Relaxed structures from a DFT study of interstitial Mn in PbZrO3 (Pbam)

They can include metastable forms and reference structures, such as a clean host or a free molecule. Learned potentials proposed many of the starting structures, and made any amorphous part.

A periodic cell (MnO48Pb16Zr16, charge +3, atomic moments summing to 3.8 μB), relaxed in r2SCAN:
81
Lattice="-5.9157 0 8.2202 5.9157 0 8.2202 0 11.8259 0" pbc="T T T"
O 0.226 2.831 1.901
O -0.287 9.147 1.878
Zr -1.425 7.391 2.044
Zr 1.449 4.55 2.088
O 0.067 6.002 2.168
O 0.21 0.204 2.253
O -1.382 1.766 4.127
O 1.621 4.18 4.131
Pb -1.785 4.397 4.105
Pb 1.841 7.418 4.118
O -1.588 7.798 4.101
O 1.277 10.019 4.084
Pb -1.162 10.24 4.119
Pb 1.218 1.544 4.7
O -2.939 5.905 5.785
O 2.971 5.938 5.808
O -0.027 11.824 5.883
O 2.823 0.092 6.017
O -3.064 0.045 6.11
Zr 4.327 1.458 6.137
O -0.039 5.893 6.099
Zr -1.438 7.377 6.136
Zr -4.392 10.245 6.127
Zr -1.59 1.441 6.166
Zr 1.43 4.526 6.173
Zr 1.516 10.302 6.158
O 3.149 3.127 6.309
O 2.785 8.736 6.338
O 0.241 2.784 6.367
O -2.791 3.088 6.409
O -3.099 8.738 6.405
O -0.201 9.026 6.359
Pb -4.692 1.31 7.589
O -1.155 1.159 8.21
O 4.671 1.23 8.183
Pb 4.191 4.346 8.21
Pb -1.768 4.433 8.157
O -4.115 4.81 8.216
O 1.842 4.792 8.223
O -1.786 7.03 8.213
O 4.157 7.094 8.214
Pb -4.156 7.409 8.195
Pb 1.746 7.419 8.217
Pb -1.206 10.303 8.193
Pb 4.682 10.346 8.177
O -4.75 10.562 8.19
O 1.197 10.631 8.209
Pb 1.225 1.461 8.27
O 0.122 2.905 10.034
O 3.153 3.086 10.044
O -3.013 2.833 10.08
O -3.16 8.693 10.075
O 2.715 8.66 10.079
O -0.244 9.061 10.101
Mn -4.362 1.507 10.249
Zr -4.412 10.267 10.239
Zr 1.57 10.348 10.249
O -3.059 0.113 10.323
Zr -1.395 1.464 10.266
Zr 4.374 1.466 10.282
Zr 1.46 4.457 10.269
Zr -1.389 7.345 10.25
O 0.155 6.03 10.409
O 3.074 11.73 10.357
O 0.064 0.036 10.542
O -2.842 5.817 10.603
O 3.035 5.898 10.664
Pb 1.769 7.331 12.207
Pb -1.126 10.183 12.243
Pb 1.165 1.519 12.327
O -1.299 1.779 12.31
O 1.673 4.083 12.312
O -1.627 7.754 12.308
O 1.29 10.031 12.306
Pb -1.769 4.431 12.462
O 0.064 0.09 14.166
O -0.018 5.902 14.204
Zr 1.437 4.49 14.368
Zr -1.414 7.381 14.391
O 0.174 2.849 14.462
O -0.215 9.042 14.519

A periodic cell (MnO48Pb16Zr16, charge +1, atomic moments summing to 2 μB), relaxed in r2SCAN with forces of up to 0.21 eV/Å left:
81
Lattice="-5.9157 0 8.2202 5.9157 0 8.2202 0 11.8259 0" pbc="T T T"
O -0.162 9.007 1.734
O 0.133 2.889 2.015
Zr -1.428 7.4 2.041
Zr 1.419 4.516 2.117
O -0.01 5.949 2.247
O -0.025 11.822 2.416
Pb 1.123 1.482 4.032
Pb -1.81 4.429 4.019
O -1.381 1.829 4.111
O 1.644 4.075 4.143
O -1.67 7.774 4.072
O 1.365 10.027 4.103
Pb 1.784 7.41 4.204
Pb -1.145 10.361 4.189
O 0 0.028 5.796
O -2.972 5.931 5.764
O 2.949 5.921 5.829
O -0.021 5.892 5.968
O 2.95 0.008 6.086
Zr -1.519 1.52 6.149
Zr -1.443 7.333 6.098
O -2.965 0.01 6.204
Zr 4.362 1.461 6.162
Zr 1.406 4.446 6.175
O -0.153 8.959 6.19
Zr -4.419 10.332 6.151
Zr 1.532 10.388 6.164
O -2.806 3.113 6.396
O 3.09 3.072 6.44
O -3.129 8.742 6.418
O 2.787 8.762 6.43
O 0.145 2.837 6.48
Mn -2.966 0.012 8.219
O -1.347 1.139 8.219
O 4.705 1.26 8.219
Pb 1.257 1.508 8.209
Pb -4.801 1.99 8.213
Pb -1.767 4.383 8.214
Pb 4.121 4.388 8.212
O -4.216 4.726 8.217
O 1.758 4.806 8.218
O 4.135 7.043 8.217
O -1.723 7.101 8.219
Pb -4.169 7.464 8.224
Pb 1.779 7.456 8.226
Pb -1.15 9.859 8.222
Pb 4.644 10.335 8.226
O 1.185 10.599 8.217
O -4.594 10.721 8.218
O 0.159 2.823 9.963
O -2.795 3.12 10.04
O 3.114 3.095 10.011
O -3.119 8.749 10.018
O 2.81 8.787 9.989
O -2.977 0.02 10.232
O -0.134 8.942 10.241
Zr -1.517 1.517 10.287
Zr 4.362 1.459 10.273
Zr 1.406 4.448 10.257
Zr -1.442 7.333 10.342
Zr -4.419 10.33 10.287
Zr 1.532 10.387 10.273
O 2.931 0.028 10.35
O -0.042 5.869 10.472
O -0.01 0.019 10.644
O 2.929 5.942 10.606
O -2.979 5.934 10.67
O -1.384 1.828 12.325
O 1.644 4.078 12.29
Pb 1.78 7.403 12.253
O 1.369 10.029 12.333
Pb -1.143 10.362 12.263
Pb 1.122 1.477 12.39
Pb -1.806 4.435 12.394
O -1.671 7.771 12.365
O -0.017 0.004 14.016
O 0.011 5.972 14.184
Zr 1.42 4.515 14.315
O 0.116 2.907 14.425
Zr -1.426 7.397 14.398
O -0.177 9.023 14.691

A periodic cell (MnO48Pb16Zr16, charge +1, atomic moments summing to 3.9 μB), relaxed in r2SCAN with forces of up to 0.18 eV/Å left:
81
Lattice="-5.9157 0 8.2202 5.9157 0 8.2202 0 11.8259 0" pbc="T T T"
O -0.139 8.982 1.739
O 0.167 2.853 2.047
Zr -1.417 7.4 2.04
Zr 1.435 4.518 2.119
Zr 1.481 10.3 2.113
O -0.037 5.907 2.242
O -0.027 11.797 2.422
Pb 1.187 1.474 3.962
Pb -1.782 4.429 3.956
O -1.406 1.819 4.098
O 1.663 4.072 4.144
O -1.666 7.757 4.072
O 1.405 10.012 4.117
Pb 1.777 7.402 4.259
Pb -1.188 10.354 4.256
O 0.023 0.032 5.793
O -2.959 5.917 5.784
O 2.967 5.906 5.831
O 0.033 5.921 5.973
O -2.958 0.001 6.099
Zr -1.483 1.531 6.102
Zr -1.438 7.313 6.097
O 2.964 11.818 6.095
Zr 4.365 1.453 6.171
Zr 1.416 4.43 6.176
O -0.169 8.976 6.167
Zr 1.544 10.38 6.171
O -2.815 3.076 6.415
O 3.13 3.093 6.407
O -3.111 8.748 6.419
O 2.761 8.716 6.393
O 0.136 2.849 6.476
Mn -2.956 0.002 8.218
O -1.296 1.16 8.218
O 4.723 1.25 8.219
Pb 1.184 1.45 8.211
Pb -4.777 2.002 8.215
Pb -1.768 4.335 8.215
Pb 4.145 4.4 8.212
O -4.222 4.701 8.216
O 1.783 4.793 8.218
O 4.128 7.036 8.217
O -1.701 7.124 8.22
Pb 1.766 7.428 8.225
Pb -4.156 7.493 8.221
Pb -1.138 9.825 8.221
Pb 4.732 10.38 8.223
O 1.192 10.579 8.217
O -4.62 10.672 8.218
O 0.147 2.838 9.965
O -2.808 3.082 10.019
O 3.152 3.114 10.043
O 2.784 8.739 10.028
O -3.103 8.752 10.018
O -2.96 0.003 10.338
O 2.95 0.011 10.341
Zr -1.482 1.529 10.334
Zr 4.369 1.451 10.264
Zr 1.414 4.433 10.257
Zr -1.439 7.315 10.343
O -0.154 8.963 10.268
Zr 1.547 10.378 10.265
O 0.014 5.902 10.471
O 0.02 0.028 10.647
O 2.946 5.926 10.604
O -2.96 5.914 10.652
Pb 1.78 7.395 12.2
Pb -1.187 10.363 12.189
O -1.413 1.815 12.338
O 1.666 4.075 12.29
O 1.411 10.017 12.319
O -1.669 7.755 12.366
Pb 1.183 1.47 12.466
Pb -1.783 4.436 12.455
O -0.022 11.803 14.008
O -0.017 5.926 14.184
Zr 1.436 4.515 14.313
Zr 1.479 10.301 14.325
O 0.153 2.865 14.392
Zr -1.415 7.397 14.399
O -0.15 8.992 14.689

A periodic cell (MnO48Pb16Zr16, charge -1), relaxed in r2SCAN:
81
Lattice="-5.9157 0 8.2202 5.9157 0 8.2202 0 11.8259 0" pbc="T T T"
O 0.127 2.873 1.814
O -0.167 8.998 1.868
Zr 1.41 4.455 2.032
Zr -1.413 7.401 2.058
O 0 5.927 2.229
O -0.076 11.803 2.385
O -1.842 1.608 4.109
Pb 1.027 1.622 4.103
O 1.666 4.122 4.109
Pb -1.841 4.457 4.1
Pb 1.836 7.379 4.116
O -1.683 7.793 4.108
O 1.588 10.185 4.107
Pb -1.328 10.451 4.111
O -2.954 5.915 5.729
O 2.965 5.914 5.768
O -0.076 11.805 5.836
O 0.013 5.939 5.989
Zr 1.522 10.374 6.149
O 2.964 0.001 6.207
Zr -1.539 1.479 6.18
Zr 4.387 1.47 6.152
Zr 1.411 4.452 6.185
Zr -1.411 7.4 6.159
Zr -4.377 10.365 6.186
O -0.171 9.003 6.345
O -2.948 11.823 6.278
O 0.12 2.881 6.409
O 3.122 3.104 6.431
O 2.773 8.723 6.419
O -2.807 3.097 6.467
O -3.131 8.726 6.453
O -1.141 1.137 8.227
O 4.775 1.138 8.212
Pb -4.685 1.471 8.167
Pb -1.745 4.36 8.233
Pb 4.17 4.362 8.203
O -4.149 4.822 8.212
O 1.767 4.822 8.227
O -1.772 7.026 8.21
O 4.145 7.025 8.226
Pb -4.177 7.475 8.234
Pb 1.74 7.477 8.202
Pb -1.239 10.385 8.169
O -4.779 10.695 8.226
O 1.137 10.696 8.209
Pb 1.23 1.464 8.269
Pb 4.679 10.379 8.268
O -2.787 3.108 10.012
O 3.117 3.105 9.978
O -3.136 8.728 10.012
O 2.793 8.734 9.977
O -0.134 8.971 10.044
O 0.158 2.848 10.08
O 2.964 0 10.159
Zr -1.417 7.39 10.25
O -2.948 11.822 10.23
Zr -1.527 1.468 10.287
Zr 4.376 1.478 10.255
Zr 1.405 4.443 10.278
Zr -4.393 10.373 10.286
Zr 1.538 10.363 10.252
O -0.011 5.912 10.448
O 0.084 0.046 10.598
O -2.96 5.92 10.669
O 2.956 5.919 10.708
Mn -2.956 0.007 12.329
Pb 1.319 1.388 12.327
O -1.583 1.655 12.33
O 1.674 4.049 12.329
Pb -1.839 4.47 12.321
Pb 1.835 7.393 12.337
O -1.67 7.721 12.328
Pb -1.027 10.208 12.333
O 1.818 10.231 12.329
O 0.085 0.048 14.056
O 0.002 5.923 14.207
Zr 1.408 4.443 14.378
Zr -1.416 7.387 14.406
O 0.153 2.852 14.581
O -0.14 8.978 14.607

A periodic cell (MnO48Pb16Zr16, charge -1, atomic moments summing to 2.2 μB), relaxed in r2SCAN with forces of up to 0.14 eV/Å left:
81
Lattice="-5.9157 0 8.2202 5.9157 0 8.2202 0 11.8259 0" pbc="T T T"
O -0.264 9.036 1.943
O 0.158 2.87 2.039
Zr 1.44 4.498 2.095
Zr -1.437 7.367 2.059
O 0.028 5.957 2.203
O -0.005 0.002 2.415
Pb 1.13 1.519 4.116
O -1.405 1.803 4.115
O 1.694 4.096 4.12
Pb -1.797 4.358 4.096
Pb 1.796 7.475 4.111
O -1.692 7.734 4.095
O 1.396 10.021 4.103
Pb -1.132 10.312 4.098
O 0.004 0.002 5.804
O -2.961 5.919 5.793
O 2.963 5.909 5.833
O 2.955 0.004 6.039
O -0.025 5.877 6.013
Zr -1.441 7.332 6.12
Zr 1.526 10.385 6.146
O -2.963 0 6.208
Zr 4.386 1.446 6.151
Zr -1.508 1.473 6.195
Zr 1.435 4.463 6.154
O -0.161 8.96 6.194
Zr -4.415 10.346 6.187
O 0.255 2.799 6.272
O -2.737 3.15 6.359
O 3.16 3.099 6.412
O -3.173 8.686 6.361
O 2.752 8.729 6.408
O 4.697 1.202 8.22
O -1.071 1.421 8.22
Pb 1.272 1.527 8.217
Pb -4.752 1.906 8.224
Pb -1.755 4.351 8.214
Pb 4.151 4.353 8.217
O 1.766 4.738 8.218
O -4.149 4.763 8.216
O -1.766 7.091 8.221
O 4.147 7.092 8.217
Pb -4.167 7.476 8.22
Pb 1.762 7.473 8.217
Pb -1.164 9.937 8.213
Pb 4.641 10.308 8.215
O -4.846 10.408 8.212
O 1.219 10.626 8.216
Mn -2.968 11.824 8.227
O 3.16 3.096 10.025
O 2.749 8.726 10.028
O -2.752 3.139 10.063
O -3.19 8.67 10.09
Zr -1.507 1.481 10.246
O 0.254 2.8 10.168
O -0.166 8.959 10.232
Zr -4.412 10.353 10.238
O -2.954 11.824 10.242
Zr 4.387 1.445 10.289
Zr 1.44 4.459 10.28
Zr -1.438 7.328 10.315
Zr 1.527 10.384 10.285
O -0.013 5.882 10.434
O 2.966 11.818 10.397
O 0.011 0.007 10.631
O -2.949 5.904 10.641
O 2.96 5.914 10.604
Pb 1.127 1.517 12.326
O -1.402 1.807 12.326
O 1.696 4.097 12.317
Pb 1.795 7.459 12.301
O -1.694 7.733 12.339
O 1.393 10.02 12.327
Pb -1.131 10.316 12.33
Pb -1.797 4.375 12.358
O -0.011 0 14.019
O 0.017 5.951 14.222
Zr 1.437 4.501 14.343
O 0.156 2.876 14.405
Zr -1.441 7.371 14.375
O -0.261 9.034 14.486

A periodic cell (MnO48Pb16Zr16, charge -1, atomic moments summing to 3.8 μB), relaxed in r2SCAN with forces of up to 0.41 eV/Å left:
81
Lattice="-5.9157 0 8.2202 5.9157 0 8.2202 0 11.8259 0" pbc="T T T"
O 0.16 2.898 1.731
O -0.195 9.024 1.874
Zr -1.407 7.424 2.052
Zr -1.515 1.482 2.165
O 0.021 5.945 2.185
O -0.004 11.819 2.425
O -2.266 1.143 4.107
Pb 0.816 1.825 4.108
O 1.623 4.146 4.109
Pb -1.793 4.548 4.102
Pb 1.803 7.421 4.112
O -1.659 7.73 4.109
O 1.496 10.01 4.108
Pb -1.307 10.529 4.107
O -2.922 5.892 5.753
O 3.001 5.892 5.77
O -0.006 11.817 5.798
Zr -1.514 1.485 6.048
O 0.027 5.95 6.036
Zr 1.503 10.338 6.15
Zr 4.418 1.501 6.198
Zr 1.449 4.487 6.209
Zr -1.407 7.423 6.165
Zr -4.369 10.394 6.226
O 3.063 11.721 6.161
O -0.194 9.021 6.341
O -2.799 3.06 6.391
O -3.162 8.694 6.404
O 2.737 8.679 6.4
O -2.793 11.649 6.37
O 0.159 2.901 6.492
O 3.135 3.099 6.47
Pb -1.33 10.495 8.141
O -1.156 1.132 8.159
Pb -4.714 1.517 8.203
Pb 1.202 1.516 8.232
Pb -1.708 4.353 8.171
O -4.115 4.846 8.198
O 1.804 4.846 8.241
O -1.774 7.055 8.216
O 4.144 7.056 8.222
Pb -4.18 7.473 8.211
Pb 1.735 7.474 8.228
O -4.78 10.614 8.243
O 1.141 10.609 8.193
O 4.759 1.132 8.278
Pb 4.209 4.353 8.266
Pb 4.585 10.491 8.292
O 0.146 2.907 9.954
O -2.777 3.103 9.97
O -3.177 8.682 10.035
O 2.756 8.694 10.034
O 3.121 3.064 10.05
O 3.125 11.645 10.069
Zr -1.497 1.502 10.239
Zr -4.468 4.488 10.229
Zr -1.428 7.378 10.24
Zr 1.546 10.393 10.21
Zr 1.421 4.464 10.284
O -0.162 8.998 10.256
Zr -4.411 10.339 10.286
O -2.851 11.722 10.267
O 0.008 5.93 10.435
O 0.143 0.118 10.505
O -2.92 5.897 10.668
O 2.99 5.896 10.686
Mn -2.914 0.233 12.324
Pb 1.23 1.443 12.329
O -1.416 1.757 12.329
O 1.628 4.086 12.329
Pb -1.815 4.474 12.325
Pb 1.841 7.429 12.33
O -1.679 7.745 12.329
Pb -0.949 10.035 12.329
O 1.495 10.181 12.329
O 0.141 0.117 14.152
O 0.012 5.933 14.222
Zr 1.422 4.464 14.373
Zr -1.427 7.376 14.418
O -0.164 9 14.403
O 0.143 2.908 14.702

A periodic cell (MnO48Pb16Zr16, charge -3), relaxed in r2SCAN with forces of up to 0.12 eV/Å left:
81
Lattice="-5.9157 0 8.2202 5.9157 0 8.2202 0 11.8259 0" pbc="T T T"
O -0.162 8.965 1.742
O 0.002 3.038 1.782
Zr 1.444 4.438 2.01
Zr -1.387 7.396 2.037
Zr -1.47 1.475 2.1
O 0.138 6.033 2.199
Zr 1.591 10.374 2.296
O -0.019 11.785 2.303
Pb 1.114 1.439 4.076
O -2.039 1.671 4.105
O 1.736 4.212 4.096
Pb -1.829 4.396 4.063
Pb 1.75 7.312 4.13
O -1.608 7.764 4.097
O 0.873 9.586 4.096
Pb -1.348 10.215 4.227
O -2.833 5.843 5.716
O 0.02 0.021 5.83
O 3.141 5.804 5.856
Zr 1.593 10.386 5.901
O 0.189 6.095 6.003
Zr -1.477 1.485 6.115
O 3.154 11.718 6.143
Zr 4.408 1.49 6.163
Zr 1.444 4.423 6.181
Zr -1.394 7.382 6.176
O 2.704 8.618 6.215
Zr -4.366 10.358 6.225
O -3.196 8.665 6.3
O -2.812 11.706 6.251
O -0.037 3.067 6.362
O -0.312 9.09 6.353
O -2.915 2.989 6.524
O 3.044 3.038 6.484
Pb -4.673 1.401 8.063
Pb 1.745 7.471 8.128
Pb -1.191 10.442 8.126
O 1.258 10.596 8.112
O -1.171 1.194 8.156
Pb -1.709 4.271 8.235
Pb 4.215 4.268 8.195
O -4.159 4.906 8.206
O 1.748 4.903 8.205
O -1.743 7.148 8.202
O 4.142 7.114 8.212
O 4.737 1.219 8.257
Pb -4.201 7.522 8.326
O -4.62 10.583 8.289
Pb 1.288 1.33 8.389
Pb 4.765 10.427 8.365
O -2.862 3.037 9.924
O 0.039 3.032 9.94
O 3.039 3.029 9.928
O 2.798 8.724 10.06
O -0.177 9.068 10.136
O 3.014 11.809 10.133
Zr 1.44 4.434 10.241
Zr -1.381 7.356 10.232
O -3.157 8.65 10.184
Zr 1.564 10.343 10.2
O 0.247 0.232 10.305
Zr -1.506 1.487 10.256
O -2.767 11.72 10.279
O 0.158 6.04 10.428
O -2.779 5.809 10.546
O 3.058 5.86 10.689
Mn -2.676 0.182 12.322
Pb 1.38 1.216 12.302
O -1.373 1.728 12.319
O 1.672 4.086 12.321
Pb -1.793 4.499 12.312
O -1.528 7.623 12.323
Pb -1.205 9.981 12.324
O 1.583 10.425 12.312
Pb 1.832 7.303 12.359
O 0.181 6.066 14.201
O 0.277 0.257 14.324
Zr 1.447 4.435 14.398
Zr -1.385 7.353 14.412
O -0.222 9.088 14.523
O 0.03 3.05 14.708

A periodic cell (MnO48Pb16Zr16, charge +5, atomic moments summing to 2 μB), relaxed in r2SCAN with forces of up to 0.17 eV/Å left:
81
Lattice="-5.9157 0 8.2202 5.9157 0 8.2202 0 11.8259 0" pbc="T T T"
O 0.241 2.817 1.889
O -0.302 9.169 1.873
Zr -1.409 7.383 2.05
Zr 1.472 4.549 2.092
O 0.11 6.027 2.181
O 0.215 0.219 2.259
O -1.366 1.819 4.138
O 1.643 4.125 4.138
Pb 1.843 7.442 4.088
O -1.57 7.803 4.106
O 1.266 10.011 4.079
Pb -1.19 10.233 4.074
Pb -1.798 4.402 4.174
Pb 1.139 1.556 4.629
O -0.071 0.001 5.81
O -2.971 5.953 5.803
O 2.93 5.988 5.796
O 2.715 0.219 5.96
Zr 4.302 1.472 6.116
O -0.092 5.823 6.105
Zr -1.424 7.394 6.136
Zr -4.399 10.232 6.122
Zr 1.509 10.316 6.147
O -3.165 0.156 6.197
Zr -1.603 1.462 6.213
Zr 1.463 4.534 6.174
O 0.319 2.729 6.334
O 3.237 3.204 6.342
O 2.832 8.802 6.347
O -2.699 3.176 6.389
O -3.039 8.801 6.44
O -0.151 9.009 6.398
Pb -4.792 1.19 7.651
O -1.122 1.152 8.211
O 4.674 1.19 8.182
Pb 4.207 4.389 8.228
Pb -1.714 4.501 8.169
O -4.092 4.828 8.23
O 1.845 4.81 8.23
O -1.771 7.028 8.219
O 4.154 7.092 8.22
Pb -4.147 7.397 8.19
Pb 1.75 7.423 8.207
Pb -1.193 10.301 8.2
Pb 4.646 10.301 8.163
O -4.775 10.617 8.196
O 1.207 10.69 8.2
Pb 1.278 1.473 8.268
O 0.111 2.931 10.035
O 3.143 3.079 10.03
O -3.027 2.811 10.073
O 2.695 8.646 10.093
O -3.165 8.687 10.076
O -0.246 9.084 10.086
Mn -4.359 1.506 10.227
Zr -4.409 10.266 10.245
Zr 1.566 10.367 10.24
O -3.067 0.127 10.317
Zr -1.374 1.482 10.272
Zr 4.363 1.475 10.281
Zr 1.472 4.45 10.281
Zr -1.381 7.356 10.253
O 0.2 6.071 10.422
O 3.091 11.724 10.385
O 0.046 0.028 10.572
O -2.808 5.799 10.617
O 3.066 5.882 10.685
Pb 1.769 7.336 12.183
Pb -1.127 10.198 12.227
O -1.275 1.831 12.326
O 1.677 4.074 12.334
O -1.61 7.769 12.309
O 1.294 10.036 12.308
Pb 1.197 1.527 12.364
Pb -1.735 4.463 12.47
O 0.009 0.055 14.193
O -0.069 5.831 14.224
Zr 1.459 4.489 14.4
Zr -1.413 7.383 14.388
O 0.286 2.753 14.533
O -0.153 8.992 14.556

A periodic cell (MnO48Pb16Zr16, charge -2, atomic moments summing to 1.3 μB), relaxed in r2SCAN with forces of up to 0.20 eV/Å left:
81
Lattice="-5.9157 0 8.2202 5.9157 0 8.2202 0 11.8259 0" pbc="T T T"
O -0.181 8.995 1.745
O 0.018 3.006 1.811
Zr 1.433 4.438 2.013
Zr -1.391 7.398 2.042
O 0.138 6.039 2.194
Zr 1.574 10.364 2.298
O -0.002 0.008 2.353
Pb 1.046 1.483 4.079
O -1.949 1.688 4.103
O 1.73 4.224 4.096
Pb -1.817 4.393 4.065
Pb 1.748 7.306 4.128
O -1.612 7.771 4.098
O 0.866 9.58 4.097
Pb -1.361 10.23 4.213
O -2.83 5.843 5.726
O 0.034 0.06 5.791
O 3.137 5.803 5.863
Zr 1.575 10.373 5.9
O 0.186 6.096 6.005
Zr -1.509 1.482 6.144
O 3.116 11.777 6.062
Zr 1.435 4.425 6.18
Zr -1.396 7.387 6.168
O 2.714 8.634 6.218
Zr -4.362 10.35 6.235
O -2.814 11.7 6.248
O -0.019 3.034 6.333
O -3.195 8.665 6.311
O -0.319 9.112 6.359
O -2.914 2.99 6.531
O 3.051 3.033 6.451
Pb -4.672 1.397 8.087
Pb 1.744 7.46 8.128
Pb -1.196 10.408 8.139
O 1.245 10.612 8.106
O -1.169 1.172 8.171
O 4.74 1.193 8.241
Pb -1.727 4.302 8.242
Pb 4.198 4.298 8.185
O -4.147 4.898 8.211
O 1.76 4.893 8.201
O -1.746 7.141 8.198
O 4.144 7.108 8.216
Pb -4.197 7.505 8.322
Pb 4.758 10.39 8.338
O -4.636 10.608 8.296
Pb 1.281 1.331 8.37
O 0.053 3.025 9.919
O 3.04 3.031 9.919
O -2.853 3.037 9.953
O 2.797 8.723 10.053
O -0.174 9.057 10.13
O 3.005 11.804 10.134
Zr -1.469 1.52 10.248
Zr 1.445 4.436 10.245
Zr -1.386 7.343 10.225
O -3.15 8.667 10.184
Zr 1.563 10.334 10.191
O 0.233 0.216 10.329
Zr 4.409 1.472 10.285
O 0.154 6.031 10.414
O -2.814 11.789 10.366
O -2.785 5.81 10.54
O 3.059 5.861 10.682
Mn -2.689 0.152 12.324
Pb 1.389 1.192 12.301
O -1.326 1.716 12.318
O 1.674 4.086 12.322
Pb -1.797 4.504 12.313
O -1.523 7.6 12.323
Pb -1.127 9.921 12.323
O 1.584 10.413 12.312
Pb 1.831 7.294 12.358
O 0.18 6.06 14.216
O 0.269 0.245 14.299
Zr -1.47 1.52 14.39
Zr 1.451 4.436 14.393
Zr -1.389 7.34 14.419
O -0.216 9.078 14.533
O 0.04 3.047 14.729

A periodic cell (MnO48Pb16Zr16, charge -2, atomic moments summing to 3 μB), relaxed in r2SCAN with forces of up to 0.37 eV/Å left:
81
Lattice="-5.9157 0 8.2202 5.9157 0 8.2202 0 11.8259 0" pbc="T T T"
O 0.126 2.951 1.736
O -0.198 9.01 1.78
Zr -1.388 7.401 2.036
Zr -1.49 1.461 2.163
O 0.091 5.986 2.186
Zr 1.557 10.342 2.183
O 0.027 0.008 2.354
O -2.281 1.423 4.106
Pb 0.875 1.696 4.089
O 1.686 4.145 4.098
Pb -1.807 4.447 4.068
Pb 1.783 7.333 4.117
O -1.601 7.781 4.099
O 0.976 9.749 4.098
Pb -1.304 10.277 4.159
O -2.851 5.869 5.699
O 0.056 0.035 5.826
O 3.095 5.837 5.792
Zr -1.482 1.474 6.036
O 0.138 6.033 6.024
Zr 1.562 10.35 6.015
O 3.082 11.765 6.108
Zr 4.451 1.502 6.193
Zr 1.47 4.448 6.203
Zr -1.385 7.392 6.167
Zr -4.343 10.38 6.204
O 2.719 8.637 6.273
O -3.183 8.659 6.347
O -2.762 11.649 6.334
O 0.094 2.977 6.439
O -0.271 9.072 6.365
O -2.818 3.048 6.457
O 3.113 3.062 6.477
O -1.167 1.181 8.144
Pb -1.235 10.46 8.116
O 1.233 10.575 8.125
Pb -4.702 1.42 8.165
Pb -1.671 4.278 8.178
Pb 4.247 4.282 8.236
O -4.11 4.893 8.193
O 1.806 4.887 8.224
O -1.757 7.1 8.203
O 4.149 7.083 8.211
Pb -4.184 7.493 8.247
Pb 1.742 7.481 8.179
O 4.75 1.189 8.268
Pb 1.23 1.373 8.284
Pb 4.708 10.437 8.315
O -4.675 10.583 8.282
O 0.122 2.963 9.931
O -2.789 3.075 9.939
O 3.128 3.077 9.989
O 2.782 8.698 10.038
O -3.165 8.661 10.135
O 3.074 11.732 10.066
Zr -1.469 1.501 10.225
Zr -4.448 4.459 10.214
Zr -1.388 7.351 10.223
O -0.161 9.019 10.179
Zr 1.575 10.365 10.216
O 0.199 0.172 10.345
Zr 1.453 4.444 10.252
O -2.854 11.778 10.309
O 0.102 5.98 10.43
O -2.838 5.85 10.624
O 3.04 5.885 10.715
Mn -2.77 0.214 12.317
Pb 1.286 1.353 12.302
O -1.398 1.76 12.318
O 1.677 4.06 12.319
Pb -1.794 4.468 12.309
Pb 1.841 7.366 12.348
O -1.585 7.692 12.323
Pb -1.104 9.975 12.319
O 1.634 10.327 12.317
O 0.138 6.015 14.206
O 0.23 0.197 14.272
Zr 1.462 4.44 14.384
Zr -1.387 7.345 14.417
O -0.195 9.045 14.487
O 0.104 2.988 14.714

A periodic cell (MnO48Pb16Zr16, atomic moments summing to 1 μB), relaxed in r2SCAN with forces of up to 0.24 eV/Å left:
81
Lattice="-5.9157 0 8.2202 5.9157 0 8.2202 0 11.8259 0" pbc="T T T"
O 0.135 2.864 1.832
O -0.173 9.006 1.854
Zr 1.412 4.465 2.034
Zr -1.422 7.397 2.066
O 0 5.932 2.219
O -0.06 11.816 2.404
O -1.769 1.631 4.109
Pb 0.954 1.691 4.105
O 1.655 4.141 4.108
Pb -1.842 4.462 4.101
Pb 1.839 7.363 4.115
O -1.674 7.798 4.109
O 1.605 10.19 4.108
Pb -1.321 10.491 4.11
O -2.953 5.914 5.735
O 2.964 5.914 5.773
O -0.059 11.817 5.816
O 0.014 5.943 5.998
O 2.966 0.001 6.099
Zr -1.544 1.484 6.192
Zr 4.411 1.491 6.156
Zr 1.414 4.46 6.183
Zr -1.418 7.396 6.152
Zr -4.375 10.36 6.197
Zr 1.501 10.355 6.153
O -2.943 11.817 6.238
O 0.128 2.869 6.386
O 3.124 3.096 6.424
O 2.77 8.73 6.412
O -0.178 9.012 6.359
O -2.809 3.092 6.466
O -3.131 8.73 6.451
O -1.155 1.127 8.23
O 4.763 1.126 8.209
Pb -4.69 1.491 8.179
Pb -1.756 4.378 8.233
Pb 4.159 4.379 8.202
O -4.148 4.815 8.212
O 1.766 4.814 8.226
O -1.771 7.033 8.21
O 4.145 7.031 8.225
Pb -4.165 7.458 8.236
Pb 1.75 7.458 8.202
Pb -1.235 10.364 8.179
O -4.767 10.706 8.23
O 1.149 10.705 8.205
Pb 1.225 1.487 8.255
Pb 4.68 10.359 8.259
O -2.784 3.104 10.019
O 3.115 3.1 9.978
O -3.138 8.737 10.019
O 2.794 8.739 9.977
O 0.165 2.841 10.063
O -0.142 8.981 10.064
Zr 4.371 1.482 10.244
Zr 1.542 10.357 10.241
O 2.966 11.824 10.199
O -2.954 0.003 10.341
Zr -1.505 1.488 10.284
Zr 1.413 4.448 10.285
Zr -1.42 7.383 10.251
Zr -4.415 10.352 10.283
O -0.013 5.906 10.439
O 0.07 0.037 10.613
O -2.961 5.921 10.664
O 2.956 5.919 10.702
Mn -2.951 0.009 12.331
Pb 1.31 1.349 12.326
O -1.594 1.653 12.33
O 1.663 4.044 12.329
Pb -1.844 4.486 12.32
Pb 1.834 7.382 12.336
O -1.66 7.702 12.329
Pb -0.952 10.136 12.332
O 1.746 10.206 12.328
O 0.071 0.038 14.04
O 0.002 5.918 14.217
Zr 1.415 4.445 14.371
Zr -1.418 7.378 14.405
O 0.159 2.847 14.599
O -0.148 8.986 14.591
